Calculated properties

r²SCAN predicts that the strontium palladium phosphide SrPdP (P6₃/mmc, No. 194) has a density of states within about 0.2 eV of the Fermi level of 0.536 states/eV per atom, a Drude plasma energy (mean over directions) of 4.809 eV, a Drude plasma energy (in the basal plane) of 5.857 eV, a resistivity times mean free path, ρλ (mean over directions) of 17.21 10⁻¹⁶ Ω m² and a resistivity times mean free path, ρλ (in the basal plane) of 11.88 10⁻¹⁶ Ω m².

r2SCAN+SOC gives WRuIr₂ intermetallic (Amm2, No. 38) a formation energy of -0.34 eV/atom.

LDA predicts that the hafnium zirconium molybdenum nitride Hf₂ZrMoN₄ (Pmmm, No. 47) (remark: doubtful: it includes the strain energy of another functional's geometry) has a formation energy of -1.78 eV/atom.

PET-MAD-S 1.6 (machine-learned potential) predicts that Ba₂Sr₂Li₃AgAs₄ (Imm2, No. 44) has a transverse speed of sound in a polycrystal of 2.610 km/s and an elastic Debye temperature of 290.6 K.

HSE06 gives zincblende CdTe (F4̄3m, No. 216) (+3% [001]/[110] shear strain) a mean distance to the nearest neighbour of 2.833 Å, a shortest distance from Te to its first shell of neighbours of 2.833 Å and a longest distance from Te to its first shell of neighbours of 2.852 Å.

rev-vdW-DF2 predicts that α-NO₂ has a volume of 12.8 Å³/atom. As measured, it has a volume of 12.94 Å³/atom (100 K, diffraction).

HSE06 gives Cd₂GeSiAs₄ (I4̄, No. 82) (remark: without LO-TO splitting) a highest zone-center phonon of 385 cm-1.

r²SCAN gives ScCuSn intermetallic (P6₃mc, No. 186) a density of states within about 0.2 eV of the Fermi level of 0.168 states/eV per atom.

rMGGAC predicts that the magnesium zinc oxide MgZnO₂ (P4̄m2, No. 115) (under uniaxial strain of -1% in the [001] direction) has a calculated smallest direct gap of 2.699 eV. In the lab, MgZnO2 (alloy, P63mc) shows a band gap of 4.5 eV (film).

optPBE-vdW gives HfZr₂Rh₆Ga₃ intermetallic (Immm, No. 71) (under 7.5 GPa pressure) a density of states within about 0.4 eV of the Fermi level of 0.313 states/eV per atom.

PBEsol gives RbCoSe2 (I-4m2) a formation energy of -0.50 eV/atom.

r²SCAN gives Nb3FeRh2 (P4/mmm) (remark: doubtful) a bulk modulus of 210 GPa.

PBEsol predicts that AlLaZnIn₂ intermetallic (I4mm, No. 107) has a bulk modulus of 68 GPa.

HSE06 gives La₂Pt₂Mg intermetallic (Immm, No. 71) an elastic Debye temperature of 206.9 K.

r²SCAN predicts that TaNbCo₁₀ intermetallic (C2/m, No. 12) has a density of states within about 0.4 eV of the Fermi level of 0.747 states/eV per atom, a spin polarisation near the Fermi level of -51.72 %, a highest zone-centre vibration of the computed cell of 286.1 cm⁻¹, a largest spin moment on one atom of 1.754 μB and an energy of mixing from TaCo5 and NbCo5 in the Cmmm structure of 0.130 meV/atom.

HSE06 gives ZrTiAg intermetallic (I4mm, No. 107) (under uniaxial strain of -2% in the [100] direction) a density of states within about 0.2 eV of the Fermi level of 0.383 states/eV per atom, a mean Fermi velocity of 4.974 10⁵ m/s, an energy relative to the unstrained cell of 2.985 meV/atom and a uniaxial stress, positive in tension of -2.583 GPa.

PET-OMAD-S (machine-learned potential) predicts that In₂Ga₂BAs₅ (I4̄m2, No. 119) (under uniaxial strain of +4.5% in the [110] direction) has a volume of 23.1 Å³/atom.

PBEsol gives the potassium indium thallium iodide K₂InTlI₆ (R3, No. 146) a hole mass (harmonic mean over directions) of 0.952 m_e, a shear modulus (Hill average) of 4.00 GPa, a Young's modulus (Hill average) of 10.91 GPa, an elastic constant C11 of 21.96 GPa and an elastic constant C12 of 13.98 GPa.

r²SCAN predicts that ScZr₃Sn₂ intermetallic (P4̄m2, No. 115) has a density of states within about 0.2 eV of the Fermi level of 0.828 states/eV per atom, a Drude plasma energy (mean over directions) of 3.061 eV, a Drude plasma energy (in the basal plane) of 3.501 eV, a Drude plasma energy (along c) of 1.893 eV, a resistivity times mean free path, ρλ (mean over directions) of 17.30 10⁻¹⁶ Ω m² and a resistivity times mean free path, ρλ (in the basal plane) of 13.57 10⁻¹⁶ Ω m².

r²SCAN predicts that the indium aluminum antimonide InAlSb₂ (P4̄m2, No. 115) ((001) biaxial strain, ε = +2%) has a strain normal to the (001) plane of -2.068 %.

TASK gives SrSnTe2 (Cm) an electron effective mass of 0.28 m_e.

r²SCAN predicts that CdTiTeO₆ (P312, No. 149) has a formation energy of -1.92 eV/atom.

MACE-MPA-0 (machine-learned potential) predicts that VNi₂Ag intermetallic (P4/mmm, No. 123) has a volume of 13.3 Å³/atom.

r²SCAN gives the gallium aluminum nitride GaAlN₂ (R3̄m, No. 166) a lattice constant a of 2.922 Å, a lattice constant c of 14.32 Å, a density of 5.868 g/cm³, a mean distance to the nearest neighbour of 2.052 Å, a shortest distance from Ga to its first shell of neighbours of 2.097 Å and a longest distance from Ga to its first shell of neighbours of 2.097 Å.